DFT results

- MgO [Fm-3m], (001) face, 12.6 Å slab: PBE0@PBE computed band gap 5.93 eV [measured: bulk MgO (Fm-3m): band gap 7.8 eV]